{"compound": "LuSbPNF2", "space_group": "Pm", "method": "PBE", "a [Å]": 7.079, "cell parameter along the b axis [Å]": 3.767, "lattice parameter c [Å]": 8.314, "theoretical density [g cm⁻³]": 5.742, "mean nearest-neighbour (NN) spacing [Å]": 2.152, "interaxial angle β in the conventional cell [degrees]": 97.83}
{"compound": "ordered W0.5Mo0.5O3", "space_group": "P21", "system": "uniaxial strain ε = -3% along [010]", "method": "PBEsol", "a [Å]": 3.910, "cell parameter along the b axis [Å]": 7.362, "theoretical density [g cm⁻³]": 5.748, "mean nearest-neighbour (NN) spacing [Å]": 1.777}
{"compound": "Rb2HgF4", "space_group": "I4/mmm", "system": "pressurized to 2 GPa", "method": "r2SCAN", "a [Å]": 4.510, "theoretical density [g cm⁻³]": 5.363, "mean nearest-neighbour (NN) spacing [Å]": 2.363, "volume change [%]": -4.388, "experiment": "Rb2HgF4 (I4/mmm) at ambient pressure: a = 4.556 Å (single crystal, single-crystal diffraction)"}
{"compound": "ordered Ba0.5Sr0.5Hf0.5Ti0.5O3", "space_group": "Pmmm", "system": "uniaxial strain ε = -3% along [001]", "method": "PBEsol", "a [Å]": 4.077, "cell parameter along the b axis [Å]": 5.744, "lattice parameter c [Å]": 5.520, "theoretical density [g cm⁻³]": 7.030, "mean nearest-neighbour (NN) spacing [Å]": 2.131, "shortest O–X distance (X in the first shell) [Å]": 1.934}
{"compound": "Ag2Te", "space_group": "F-43m", "method": "PBE", "a [Å]": 6.636, "theoretical density [g cm⁻³]": 7.804, "mean nearest-neighbour (NN) spacing [Å]": 2.873, "shortest Ag–X distance (X in the first shell) [Å]": 2.873, "d_max from Ag to its first coordination shell [Å]": 2.873, "experiment": "Ag2Te (hessite, P21/c): density 8.4 g/cm³ (calculated from X-ray cell)"}
{"compound": "ordered Zr0.5Ti0.5VCo2Si2", "space_group": "Pm", "system": "+2% biaxial strain parallel to (001)", "method": "PBE", "a [Å]": 6.258, "cell parameter along the b axis [Å]": 3.733, "lattice parameter c [Å]": 6.838, "theoretical density [g cm⁻³]": 6.124, "mean nearest-neighbour (NN) spacing [Å]": 2.390, "shortest Si–X distance (X in the first shell) [Å]": 2.267}
{"compound": "ordered W0.5Mo0.5Se0.5S0.5Te", "space_group": "P3m1", "method": "rev-vdW-DF2", "a [Å]": 3.383, "lattice parameter c [Å]": 13.31, "theoretical density [g cm⁻³]": 8.130, "mean nearest-neighbour (NN) spacing [Å]": 2.573}
{"compound": "ordered Ta0.5Nb0.5N", "space_group": "P3m1", "method": "PBE", "a [Å]": 3.170, "lattice parameter c [Å]": 6.062, "theoretical density [g cm⁻³]": 9.503, "mean nearest-neighbour (NN) spacing [Å]": 1.983}
{"compound": "Na2FeO3", "space_group": "Cmc21", "system": "+0.5% biaxial strain parallel to (001)", "method": "PBEsol", "a [Å]": 10.27, "cell parameter along the b axis [Å]": 6.516, "lattice parameter c [Å]": 5.035, "theoretical density [g cm⁻³]": 2.953, "mean nearest-neighbour (NN) spacing [Å]": 1.933, "shortest Na–X distance (X in the first shell) [Å]": 2.309}
{"compound": "Sc2PbZrO6", "space_group": "Pmn21", "system": "uniaxial strain ε = +1.5% along [100]", "method": "PBE", "a [Å]": 8.104, "cell parameter along the b axis [Å]": 5.810, "lattice parameter c [Å]": 5.489, "theoretical density [g cm⁻³]": 6.223, "mean nearest-neighbour (NN) spacing [Å]": 2.133, "shortest O–X distance (X in the first shell) [Å]": 2.064}
{"compound": "Hf2Ta2NbC5", "space_group": "R-3m", "system": "-1% biaxial strain in the (0001) plane", "method": "PBEsol", "a [Å]": 3.155, "lattice parameter c [Å]": 39.28, "theoretical density [g cm⁻³]": 12.83, "mean nearest-neighbour (NN) spacing [Å]": 2.232, "shortest Hf–X distance (X in the first shell) [Å]": 2.263, "d_max from Hf to its first coordination shell [Å]": 2.287}
{"compound": "cubic LaCoO3", "space_group": "Pm-3m", "system": "pressurized to 1.5 GPa", "method": "PBEsol", "a [Å]": 3.768, "theoretical density [g cm⁻³]": 7.628, "mean nearest-neighbour (NN) spacing [Å]": 2.040, "shortest Co–X distance (X in the first shell) [Å]": 1.884, "d_max from Co to its first coordination shell [Å]": 1.884, "volume change [%]": -0.691, "experiment": "LaCoO3 (Pm-3m) at ambient pressure: a = 3.82 Å (diffraction); LaCoO3 (R-3c) at ambient pressure: density 7280 kg/m³ (298 K, theoretical density from lattice constants)"}